Q: What does hybrid DFT (HSE06) give for the (110) face of Cr1 Mo1 V2 (space group Fm-3m) (12.6 Å film)?
A: The calculated band gap is 0.00 eV.

Task: estimate the HSEsol result for the (100) face of Cs1 Rb1 S4 Sb2 (space group C2) (7.9 Å film).
Answer: calculated band gap 2.74 eV

Q: What does r2SCAN+SOC give for the (110) face of Cu1 La3 (space group P4/mmm) (12.8 Å film)?
A: The calculated band gap is 0.00 eV.

Q: What does BEEF-vdW give for the (100) surface of K3InBr4 (space group I4/mmm) (16.3 Å film)?
A: The calculated band gap is 2.75 eV.

Q: What does HISS give for the (001) surface of YScInN3 (space group P4/nmm) (13.9 Å film)?
A: The calculated band gap is 2.19 eV.

Q: What does r2SCAN+D3(BJ) give for a free-standing 2D crystal of As1 Cl1 Se1 (space group P6<sub>3</sub>mc) (5 layers)?
A: The calculated band gap is 0.00 eV.

Q: What does HISS give for the (100) surface of EuAu2Ge2 (space group I4/mmm) (8.8 Å film)?
A: The calculated band gap is 0.00 eV.

Task: estimate the DFT (r2SCAN) result for the (100) face of Al1 Ru4 Ti3 (space group I4/mmm) (8.6 Å film).
Answer: calculated band gap 0.00 eV

Task: estimate the DFT (PBEsol) result for the (010) face of Br1 F2 Hg1 Rb1 (space group P2<sub>1</sub>/m) (7.3 Å film).
Answer: calculated band gap 2.68 eV

Task: estimate the hybrid DFT (HSE06) result for Bi1 Sb1 Sr1 Zn1 (space group I4/mmm).
Answer: calculated band gap 0.00 eV

Q: What does hybrid DFT (HSE06) give for Cu4 Hf2 Ni3 (space group C2/m)?
A: The calculated band gap is 0.00 eV.

Q: What does hybrid DFT (HSE06) give for the (001) face of Ca3 Ga1 In1 (space group Cmcm) (7.9 Å film)?
A: The calculated band gap is 0.00 eV.

Task: estimate the HSEsol result for Hg2 Te5 Zn3 (space group R3m).
Answer: calculated band gap 0.85 eV

Task: estimate the HISS+SOC result for the (100) surface of RbSr2BiO5 (space group Immm) (6.3 Å film).
Answer: calculated band gap 3.31 eV

Q: What does DFT (LDA) give for the (110) surface of RhNi4 (space group I4/m) (4.0 Å film)?
A: The calculated band gap is 0.00 eV.

Task: estimate the HISS result for the (11-20) face of O6 Pd2 Zr1 (space group P-31m) (10.2 Å film).
Answer: calculated band gap 2.60 eV

Task: estimate the hybrid DFT (HSE06) result for the (110) face of In1 Y2 Zn1 (space group Fm-3m) (12.8 Å film).
Answer: calculated band gap 0.00 eV

Task: estimate the HISS result for As2 Co1 O6 (space group P-31m) (remark: not the ground state).
Answer: calculated band gap 5.50 eV

Task: estimate the hybrid DFT (HSE06) result for As4 Pt4 Zr3 (space group I-42m).
Answer: calculated band gap 1.04 eV

Measurements on bulk LaTiO3 (Pnma) find a band gap of 0.2 eV (300 K, optical conductivity).
Task: estimate the HISS result for the (100) face of orthorhombic LaTiO<sub>3</sub> (8.4 Å film).
Answer: calculated band gap 0.00 eV

Task: estimate the hybrid DFT (HSE06) result for Co1 Nb1 (space group P2<sub>1</sub>/m).
Answer: calculated band gap 0.00 eV

Q: What does hybrid DFT (HSE06) give for the (110) face of Hf1 Mo1 Ni1 Ti1 (space group P4mm) (9.0 Å film)?
A: The calculated band gap is 0.00 eV.

Task: estimate the HISS result for the (100) surface of Zr3Ga5 (space group Cmcm) (8.8 Å film).
Answer: calculated band gap 0.00 eV

Q: What does HSE06+D3 give for Al2 S2 Se1 (space group C2/m)?
A: The calculated band gap is 2.95 eV.